DFT results

r2SCAN predicts that Cd4STe3 (space group Cm) has an enthalpy of formation of -0.61 eV atom⁻¹.

r2SCAN gives tetragonal Ba$_{4}$Hf$_{3}$O$_{10}$ (space group I4/mmm, No. 139) a lowest ω$_{opt}$(Γ) (< 0 if imaginary) of 52.04 cm⁻¹, a mean high-frequency relative permittivity of 4.206, an isotropically averaged refractive index n(λ → ∞) of 2.051 and a Δn (n$_{e}$ − n$_{o}$) of 0.009.

WC predicts that tetragonal TaNi$_{2}$Si$_{2}$ (space group I4/mmm, No. 139) has a lowest ω$_{opt}$(Γ) (< 0 if imaginary) of 132.8 cm⁻¹.

r2SCAN gives orthorhombic AlInSbBi (space group Pmm2, No. 25) (biaxially strained by -0.8% in the (010) plane) (remark: without LO-TO splitting) a highest Γ-point phonon frequency of 299 cm⁻¹.

HSE12s predicts that HP3-SiS$_{2}$ has a calculated band gap E$_{g}$ of 4.23 eV.

PET-MAD-S 1.6+D3(BJ) (machine-learned potential) predicts that β-GaS (space group P6$_{3}$/mmc, No. 194) (remark: without LO-TO splitting) has a highest Γ-point phonon frequency of 365 cm⁻¹. In the lab, GaS (P63/mmc) shows a highest zone-centre phonon of 359.9 cm⁻¹ (β, 298 K, A1g mode, Raman).

PBEsol gives monoclinic MgGa$_{2}$Se$_{2}$Te$_{2}$ (space group C2, No. 5) (biaxially strained by +2% in the (100) plane) an ε$_{s}$ of 11.0.

r2SCAN gives orthorhombic Cu$_{2}$ZnSiS$_{2}$Se$_{2}$ (space group Fmm2, No. 42) a V/N of 19.4 Å3/atom.

optB88-vdW gives Ba2Zn4AlGaSn2 (space group Amm2) a DOS near E$_{F}$ (about ±0.4 eV) of 0.346 states/eV per atom.

GW (G0W0@PBEsol) gives orthorhombic Sr$_{2}$Ta$_{2}$O$_{7}$ (space group Cmcm, No. 63) (+3.38% [100]/[001] shear strain) a calculated minimum direct band gap of 4.634 eV. In the lab, unstrained Sr2Ta2O7 (Cmcm) shows a band gap of 4.6 eV.

HSE06 predicts that Zn₄SSeTe₂ (space group #8) (uniaxially strained by -1.5% along [010]) (remark: without LO-TO splitting) has a highest Γ-point phonon frequency of 294 cm⁻¹.

r2SCAN+D3(BJ)-ATM gives Li2AgAuS2 (space group C2/m) a maximum zone-centre vibrational frequency of the computational cell of 425.1 cm⁻¹.

PBEsol predicts that rhombohedral MgCdZnSe$_{3}$ (space group R3m, No. 160) (lattice fixed to that of MgCdZnS$_{3}$) (remark: without LO-TO splitting) has a highest Γ-point phonon frequency of 361 cm⁻¹.

r2SCAN gives monoclinic Ti$_{2}$TaSi$_{3}$ (space group P2/m, No. 10) a DOS near E$_{F}$ (about ±0.2 eV) of 0.614 states/eV per atom, an isotropically averaged Drude plasma energy of 6.085 eV and a ρ × λ (directional average) of 8.188 10⁻¹⁶ Ω m².

PET-MAD-S 1.6 (machine-learned potential) gives hexagonal LaSF (space group P6$_{3}$/mmc, No. 194) a V/N of 19.5 Å3/atom. Measurements on LaSF (P4/nmm) find a volume of 18.96 Å³/atom (diffraction).

r2SCAN gives hexagonal WPt$_{5}$ (space group P$\bar{6}$2m, No. 189) (+3% strain applied along the [1$\bar{1}$00] axis) a lattice parameter a of 4.910 Å, a unit-cell edge length c of 4.518 Å, a theoretical density of 20.84 g/cm³, a mean nearest-neighbor separation of 2.744 Å, a shortest W–neighbor distance in the first coordination shell of 2.760 Å and a longest W bond length in the first coordination shell of 2.874 Å.